Task: estimate the PET-OMat-S (machine-learned potential) result for ScTaGe4 [#22] (uniaxial [100] strain of +0.8%).
Answer: volume per atom 17.4 Å^3/atom

Q: What does PET-OMat-S (machine-learned potential) give for paraelectric hexagonal YMnO3?
A: The volume per atom is 12.9 Å^3/atom.
As measured, YMnO3 (P63cm) has a volume of 12.37 Å³/atom (180 K, diffraction).